Measurements on YCrO4 (I41/amd) find a = 7.089, c = 6.281 Å (zircon, 300 K, powder XRD).
Task: estimate the DFT-r2SCAN result for zircon-type yttrium chromate(V).
Answer: lattice constant c 6.245 Å

In the lab, CdI6Tl4 (P4/mnc) shows a = 9.231, c = 9.595 Å (293 K, diffraction).
Task: estimate the DFT-r2SCAN result for CdI6Tl4 (No. 128).
Answer: lattice constant c 9.844 Å

Experiment gives NbO2 (I41/a) c = 5.981 Å (low-temperature tetragonal).
Q: What does DFT-r2SCAN give for alpha-niobium dioxide?
A: The lattice constant c is 5.992 Å.